Formula; Space group; System; measured; Method; Remark; Result
tetragonal TiIr; -; -; -; DFT-r2SCAN; -; ΔH_f -0.9 eV atom⁻¹
LaScP2; R-3m; -; -; DFT-r2SCAN; -; "density 4.410 g cm⁻³; mean nearest-neighbor separation 2.800 angstrom; a-axis length 4.038 angstrom; unit-cell edge length c 19.67 angstrom; avg. NN distance at the Sc site (6 neighbors) 2.745 angstrom"
tetragonal GeS2; I-42d; -; volume 22.88 Å³/atom (diffraction); DFT-HSE06; -; cell volume per atom 25 A^3/atom
gupeiite (Fe3Si); -; uniaxial [001] strain of -2.4%; unstrained Fe3Si (DO3, Fm-3m): saturation moment per atom 1.2 μB (extrapolated to 0 K); LDA (VWN); -; total magnetic moment per atom 1.1 μB/atom
Pb2Mg6Se7S; Cm; -; -; DFT-PBEsol; doubtful: it relaxed to a cell whose proportions differ from the given one's by over 8%; calculated band-gap energy 0.9 eV
CsRb2AsO4; I-42m; -; -; optB88-vdW; doubtful; m_h* (harmonic average over directions) 3.807 m₀
Cr5Mn; Cmmm; -; -; MEAM (force field); without LO-TO splitting; ω_max(Γ) 266 cm^-1
H6VO3F3; R3m; at 1.5 GPa; -; DFT-PBEsol; -; total magnetic moment per atom 0.2 μB/atom